We ran MACE-MPA-0 (machine-learned potential) on Co5 Ni7 (space group Cmmm) and found that its atomic volume is 11.0 A^3/atom.

When Li1 N1 Ni1 O4 (space group Pnma) is calculated with PBE+U, the atomic volume is 11.8 A^3/atom.

We ran PBEsol on Co1 Ir1 Mn6 (space group P4/mmm) and found that its atomic volume is 10.8 A^3/atom.

When Hg2 S3 Te1 Zn2 (space group Pmmm) is calculated with SevenNet-l3i5 (machine-learned potential), the atomic volume is 21.6 A^3/atom.

We ran MEAM (force field) on Mn4Ni5 (space group I4/mmm) (remark: not the ground state) and found that its atomic volume is 11.6 A^3/atom.

When Ba1 S4 Sn1 Sr1 (space group I4mm) is calculated with r2SCAN, the atomic volume is 27.1 A^3/atom.

We ran r2SCAN on Au2 Sb1 Sn1 (space group P4/mmm) ([110] axis strained uniaxially by -0.8%) and found that its atomic volume is 23.0 A^3/atom.

When krypton (Kr) (space group P63/mmc) (8 GPa) is calculated with PET-OMAD-S+D3(BJ) (machine-learned potential), the atomic volume is 27.1 A^3/atom.

When Cd5HgS3Se3 (space group P3m1) is calculated with PBEsol, the atomic volume is 26.6 A^3/atom.

We ran PET-MAD-S 1.6 (machine-learned potential) on Rh4 Sc1 Zn1 Zr2 (space group R-3m) and found that its atomic volume is 16.2 A^3/atom.

We ran r2SCAN on Ba3 Ca1 Ru2 S9 (space group P-3m1) and found that its atomic volume is 23.4 A^3/atom.

We ran HSE06+D3 on C2 N4 O4 Te3 (space group C2/c) ([010] axis strained uniaxially by +1.2%) and found that its atomic volume is 19.0 A^3/atom.

We ran SCAN on Cd1 Mg1 S1 Te1 (space group R3m) and found that its atomic volume is 28.7 A^3/atom.

We ran MACE-MPA-0 (machine-learned potential) on Al2 La6 N1 O1 (space group Fm-3m) (-2% isotropic strain within the (110) plane) and found that its atomic volume is 25.2 A^3/atom.

When lanthanum chromate(V) (LaCrO4) (space group I41/a) (in the ferromagnetic phase) is calculated with PBEsol, the atomic volume is 13.1 A^3/atom.

When Au4 Mg3 Zr2 (space group P-3m1) is calculated with PBEsol, the atomic volume is 18.7 A^3/atom.

When C5H10N2O7P2 (space group P-1) (at 2 GPa) is calculated with rVV10, the atomic volume is 8.5 A^3/atom. Measurements on C5H10N2O7P2 (P-1) at ambient pressure find a volume of 9.14 Å³/atom (298 K, diffraction).

When Zr3AlC (space group Pm-3m) (-1% biaxial strain in the (001) plane) is calculated with PET-OMat-S (machine-learned potential), the atomic volume is 18.3 A^3/atom.

We ran r2SCAN+D3(BJ) on Cl8 F3 H1 La4 (space group Imm2) (1 GPa) and found that its atomic volume is 22.8 A^3/atom.

We ran LDA on cubic cesium lead tribromide and found that its atomic volume is 38.1 A^3/atom. Experiment gives it a volume of 40.45 Å³/atom (diffraction).

When Cu2 Ni2 Zn1 (space group R-3m) is calculated with r2SCAN+rVV10, the atomic volume is 11.3 A^3/atom.

When Sr2TiO3F2 (space group P4/nmm) is calculated with PBEsol, the atomic volume is 13.8 A^3/atom.

When Al3 Cu2 Hf3 Ir1 (space group P-62m) (12 GPa) is calculated with r2SCAN, the atomic volume is 15.3 A^3/atom.

When Ga2AlN2P (space group P3m1) (at 5 GPa) is calculated with PET-OMat-S (machine-learned potential), the atomic volume is 13.6 A^3/atom.